First-principles data

[DFT (r2SCAN)] Cu₃NiPt₂ in C2/m: calculated energy gap = 0.0 eV
[HSEsol] Na₂RbCsSeS in Pmm2: calculated energy gap = 2.9 eV
[DFT (LDA)] Heusler MnCo2Si in Fm-3m, -2.4% biaxial strain in the (001) plane: calculated energy gap = 0.0 eV; vs expt.: unstrained MnCo2Si (full-Heusler, Fm-3m): band gap 0 eV (metallic, no gap)
[DSH] CsMgF3 in Pm-3m, started as Pm-3m: calculated energy gap = 12.2 eV
[HSEsol] FeCrB₄ in P6/mmm (remark: doubtful: it relaxed to a cell whose proportions differ from the given one's by over 8%): calculated energy gap = 0.0 eV
[TPSSh] Ta₂CuO₆ in P4̄2₁m: calculated energy gap = 1.6 eV; vs expt.: Ta2CuO6 (phase not stated): band gap 2.4 eV (approximate)
[hybrid DFT (HSE06)] BiScSe₃ in P1̄: calculated energy gap = 1.9 eV
[hybrid DFT (HSE06)] HgS in P6₃/mmc: calculated energy gap = 0.4 eV; vs expt.: HgS (P3121): band gap 2.1 eV (red form)
[hybrid DFT (HSE06)] In₇P₄As₃ in R3m, R3m configuration, 43% heteroatomic pairs: calculated energy gap = 0.9 eV
[HSE06+D3(BJ)] TiBrI₂ in Ama2 (remark: doubtful): calculated energy gap = 0.8 eV
[GW (G0W0 from r2SCAN)] SnCuO₂ in C2/m, (010) biaxial strain, ε = -3%: calculated energy gap = 2.0 eV
[HLE17] Mo₄Cr₇NbV₂Ta₂ in I4̄2m: calculated energy gap = 0.0 eV
[hybrid DFT (HSE06)] Sc4SSe5 in C2/m, +2.4% uniaxial strain along [100] (remark: doubtful): calculated energy gap = 0.5 eV
[HISS] WVS₃Se in P3m1, P = 8 GPa: calculated energy gap = 0.0 eV
[hybrid DFT (HSE06)] ZrCu4Ga in F-43m: calculated energy gap = 0.0 eV
[LAK] LaPtSbO6 in P312: calculated energy gap = 2.9 eV
[optB88-vdW] ZnAu₆La₂ in P3̄m1: calculated energy gap = 0.0 eV
[vdW-DF-C09] Nb8Ru in I4/mmm, +1% uniaxial strain along [100]: calculated energy gap = 0.0 eV
[HSE03] In2Al2As3Sb in Fmm2: calculated energy gap = 1.0 eV
[HSE12s] Zn₁₃Fe in C2/m, (001) biaxial strain, ε = +2.4%: calculated energy gap = 0.0 eV
[rSCAN] B2NSb in R3m: calculated energy gap = 0.0 eV
[hybrid DFT (HSE06)] NiPdRu₂SiGe₃ in P1, P1 configuration, 17% heteroatomic pairs: calculated energy gap = 0.0 eV
[DFT (PBEsol)] YPt2P2 in P4/nmm: calculated energy gap = 0.0 eV
[HISS] Pd₂Pt₅Cd in I4/mmm: calculated energy gap = 0.0 eV
[DD-RSH-CAM] GaBPAs in R3m, (0001) biaxial strain, ε = +2.4%: calculated energy gap = 1.5 eV
[DFT (LDA)] GaNiTi₄N₂ in P6̄m2: calculated energy gap = 0.0 eV
[hybrid DFT (HSE06)] Ba₂AuKSb₂ in P6̄m2: calculated energy gap = 0.0 eV
[LAK] cubic antiperovskite Ca₃GeO: calculated energy gap = 0.3 eV; vs expt.: Ca3GeO (Imma): optical gap 0.8 eV (from a Tauc plot for a direct gap, at room temperature, by diffuse reflectance, on a pressed powder)
[SCAN+rVV10] PdAuAg2Si6 in P2: calculated energy gap = 0.0 eV
[TPSS] AlRh₇ in Fm3̄m, (001) biaxial strain, ε = -2.25%: calculated energy gap = 0.0 eV
[DFT (r2SCAN)] ScLa₂Te in Cmme, at the lattice parameters of La₂BiTe: calculated energy gap = 0.0 eV
[r2SCAN+rVV10] HfTaSnS6 in Cm: calculated energy gap = 0.0 eV